First-principles data

According to HSE, Y2SnSe4 (C2/m) has a calculated bandgap energy of 1.93 eV.
According to r2SCAN+rVV10, HfZrSnO6 (P2_1/c, No. 14) has a calculated bandgap energy of 3.31 eV.
According to r²SCAN, CuFe5N4 (P1) has a calculated bandgap energy of 0.18 eV.
As measured, Sr2CuO3 (Immm) has a band gap of 1.5 eV (single-chain cuprate). According to r²SCAN, distrontium cuprate (Sr2CuO3) (Immm, No. 71) has a calculated bandgap energy of 1.14 eV.
At the HSE level, YMnGeO5 (C2/c, No. 15) shows a calculated bandgap energy of 3.38 eV.
At the r2SCAN+rVV10 level, AlGeSiTe (P-3m1, No. 164) shows a calculated bandgap energy of 0.84 eV.
Experimentally, SiO2 (quartz, P3121) has a band gap of 9.0 eV (approximate). At the HSE level, silicon dioxide (SiO2) (I-43m, No. 217) shows a calculated bandgap energy of 7.50 eV.
According to r²SCAN, Co2TaGe (I4/mmm, No. 139) has a calculated bandgap energy of 0.00 eV.
According to GGA-PBEsol, Sc2V5Fe4Ni2Sb7 (I-4m2, No. 119) has a calculated bandgap energy of 0.00 eV.
At the r2SCAN+U level, Ni2Si3O6(CO3)2 (C2/m, No. 12) shows a calculated bandgap energy of 2.76 eV.
Measurements on Cu3SnS4 (orthorhombic, Pmn21) find an optical gap of 1.6 eV (sulfurized sputtered precursor film, optical absorption). According to r2SCAN+rVV10, orthorhombic Cu3SnS4 has a calculated bandgap energy of 0.00 eV.
According to r²SCAN, Li6O2(O2) (C2/m, No. 12) has a calculated bandgap energy of 3.50 eV.
According to r2SCAN+U, vanadium(III) oxyfluoride (VOF) (P2/m, No. 10) has a calculated bandgap energy of 0.86 eV.
According to HSE06+D3, Tl6SeS2 (P31m) has a calculated bandgap energy of 1.33 eV.
At the GW (G₀W₀@r2SCAN) level, Li5MgAl3TiF20 (Cmm2, No. 35) shows a calculated bandgap energy of 9.55 eV.
According to r²SCAN, InNb3O6 (P-42_1m, No. 113) has a calculated bandgap energy of 0.00 eV.
At the r²SCAN level, ZnTi2GeS6 (Cm, No. 8) shows a calculated bandgap energy of 0.40 eV.
Experiment gives ZrO2 (phase not stated) a band gap of 5.8 eV. According to HSE, rutile-type zirconium dioxide (P4_2/mnm, No. 136) has a calculated bandgap energy of 5.25 eV.
At the HSE level, gallium monoxide (GaO) (Pbca, No. 61) shows a calculated bandgap energy of 3.23 eV.
According to r²SCAN, Zr3Os3AlSi2 (P-62m, No. 189) has a calculated bandgap energy of 0.00 eV.
At the HSE06+D3 level, Bi2Ga4O8(O2) (P2_1/c, No. 14) shows a calculated bandgap energy of 4.09 eV.
At the r²SCAN level, Ti6S (Cmcm, No. 63) shows a calculated bandgap energy of 0.00 eV.
At the r2SCAN+U level, LiZn2CoMn2O8 (C2221) shows a calculated bandgap energy of 1.76 eV.
At the r2SCAN+rVV10 level, thallium antimony telluride (TlSbTe2) (R-3m, No. 166) shows a calculated bandgap energy of 0.21 eV.
At the r2SCAN+U level, Ca4MgO5 (C2/m, No. 12) shows a calculated bandgap energy of 4.47 eV.
At the r²SCAN level, Cs4AsS5 (C2/m, No. 12) shows a calculated bandgap energy of 1.69 eV.
According to r²SCAN, Ca3Co5AlSi6 (Imm2, No. 44) has a calculated bandgap energy of 0.00 eV.
At the r²SCAN level, GaHfN (Cccm, No. 66) (no spin) shows a calculated bandgap energy of 0.00 eV.
According to HSE06 with spin-orbit coupling, Ba2Ag2PbBi2Mg2Te6 (R-3m, No. 166) has a calculated bandgap energy of 0.00 eV.
According to DD-r2SCANH with spin-orbit coupling, MgAl2Se4 (R-3m, No. 166) has a calculated bandgap energy of 2.67 eV.
According to r2SCAN+U, CaCu2MnTc4O12 (Immm, No. 71) has a calculated bandgap energy of 0.51 eV.
According to HSE, Ca3ScPS3 (P4/mmm) has a calculated bandgap energy of 0.80 eV.